{"formula": "Al2B2N3As", "sg": "Cm", "xc": "PET-OMAD-S (machine-learned potential)", "remark": "without LO-TO splitting", "highest-frequency Γ mode without LO–TO splitting [1/cm]": 1116}
{"formula": "Ni7Si3", "sg": "C2/m", "xc": "PET-OMat-S (machine-learned potential)", "remark": "without LO-TO splitting", "highest-frequency Γ mode without LO–TO splitting [1/cm]": 382}
{"formula": "Co2Ag2Cu", "sg": "R3m", "xc": "SevenNet-l3i5 (machine-learned potential)", "remark": "without LO-TO splitting", "highest-frequency Γ mode without LO–TO splitting [1/cm]": 290}
{"formula": "AgAl8", "sg": "I4/mmm", "xc": "EAM (force field)", "remark": "without LO-TO splitting", "highest-frequency Γ mode without LO–TO splitting [1/cm]": 258}
{"formula": "Bi3Sb3S4Te5", "sg": "P1", "xc": "PET-OMAD-S+D3(BJ) (machine-learned potential)", "remark": "without LO-TO splitting", "highest-frequency Γ mode without LO–TO splitting [1/cm]": 231}
{"formula": "MoIr5Al4", "sg": "P4/mmm", "xc": "PET-MAD-S 1.6 (machine-learned potential)", "remark": "without LO-TO splitting", "highest-frequency Γ mode without LO–TO splitting [1/cm]": 438}
{"formula": "YTaO4", "sg": "I41md", "xc": "GGA-PBEsol", "remark": "without LO-TO splitting", "highest-frequency Γ mode without LO–TO splitting [1/cm]": 825, "experimental value": "YTaO4 (C2/c): highest zone-centre phonon = 825 cm⁻¹ (powder, Raman at room temperature)"}
{"formula": "Mg2La3Au3Sn", "sg": "Amm2", "xc": "GGA-PBEsol", "remark": "without LO-TO splitting", "highest-frequency Γ mode without LO–TO splitting [1/cm]": 251}
{"formula": "Co4Ni3", "sg": "P63/m", "xc": "PET-OMat-S (machine-learned potential)", "remark": "without LO-TO splitting", "highest-frequency Γ mode without LO–TO splitting [1/cm]": 282}
{"formula": "BeAg2SnTe4", "sg": "I-42m", "xc": "GGA-PBEsol", "remark": "without LO-TO splitting", "highest-frequency Γ mode without LO–TO splitting [1/cm]": 463}
{"formula": "Sc2NbSi2", "sg": "P4/mbm", "xc": "SevenNet-l3i5 (machine-learned potential)", "remark": "without LO-TO splitting", "highest-frequency Γ mode without LO–TO splitting [1/cm]": 395}
{"formula": "KNaGe2As2", "sg": "P3m1", "xc": "PET-OMAD-S (machine-learned potential)", "remark": "without LO-TO splitting", "highest-frequency Γ mode without LO–TO splitting [1/cm]": 261}